Calculated properties

CN$_3$Nb$_2$Ti$_2$ (I4/mmm) by PET-MAD-S 1.6 (machine-learned potential) => V/N 10.4 A^3/atom
C$_4$CrMoW$_2$ (Cm) by DFT (PBEsol) => V/N 9.8 A^3/atom
SnGe3 (R3m) by DFT (PBEsol) => V/N 25.8 A^3/atom
AlBP$_2$ (P-4m2) by MACE-MPA-0 (machine-learned potential) => V/N 15.8 A^3/atom
yttrium orthoaluminate (Imma), at 2 GPa by WC => V/N 10.0 A^3/atom [expt.: YAlO3 (P63/mmc) at ambient pressure: volume 12.34 Å³/atom (diffraction)]
Ag2CoSb (Fm-3m) by DFT (PBE) (remark: not the ground state) => V/N 18.1 A^3/atom
C$_2$Pb$_3$Si (P3m1) by DFT-LDA => V/N 19.8 A^3/atom
Ge$_2$InS$_5$Sc (P3m1) by DFT-LDA => V/N 19.9 A^3/atom
TaTiC2 (P4/mmm), at 15 GPa by DFT (PBEsol) => V/N 10.0 A^3/atom
CSi$_3$ (P-4m2), at 3 GPa by DFT-LDA => V/N 14.2 A^3/atom
BCWZr (R3m) by rev-vdW-DF2 => V/N 11.9 A^3/atom
dinickel germanide (P6$_3$/mmc), at 3 GPa by vdW-DF => V/N 12.4 A^3/atom
Al$_5$CuIr (P-6m2), +1.5% biaxial strain in the (0001) plane by DFT (PBE) => V/N 15.5 A^3/atom
ordered Hf$_{0.6}$Zr$_{0.4}$N (Immm), +1% biaxial strain in the (100) plane by PET-OMAD-S (machine-learned potential) => V/N 11.7 A^3/atom
NbSe$_4$W (P-6m2) by GFN1-xTB (tight binding) => V/N 18.3 A^3/atom
AuCu$_2$Sn$_3$ (P-3m1) by DFT (PBE) => V/N 21.1 A^3/atom
Nb$_5$P$_6$ (P6$_3$/mcm), -1.5% biaxial strain in the (0001) plane by DFT (PBEsol) => V/N 16.1 A^3/atom
AlLiNbP$_3$ (Ama2) by DFT (PBEsol) => V/N 19.0 A^3/atom
CuAu-I ordered InGaAs2 (P-4m2), +0.8% biaxial strain in the (001) plane by DFT (PBEsol) => V/N 25.6 A^3/atom
As$_5$B$_4$In (R3m) by r2SCAN meta-GGA => V/N 16.7 A^3/atom
AlIn$_5$N$_6$ (P-4m2), +0.75% biaxial strain in the (001) plane by PET-OMAD-S (machine-learned potential) => V/N 14.6 A^3/atom
CdH$_4$Pb (P4/mmm), at 4 GPa by DFT-LDA => V/N 11.1 A^3/atom
N$_8$PbSi$_5$ (R-3m) by DFT (PBEsol) => V/N 9.4 A^3/atom
In$_3$La (Pm-3m) by PET-OMat-S (machine-learned potential) => V/N 27.6 A^3/atom